DFT results

crystal, symmetry, system, method, calculated smallest direct gap [eV], observed
ε-InSe, P-6m2, -, r2SCAN+rVV10, 0.702, "band gap = 1.31 eV (4 K, near-band-edge photoluminescence peak)"
CuBiSCl2, Cmcm, "-3% uniaxial strain along [010], other dimensions held", PBEsol, 0.547, "unstrained CuBiSCl2 (Cmcm): band gap = 1.44 eV (polycrystal, optical transmission)"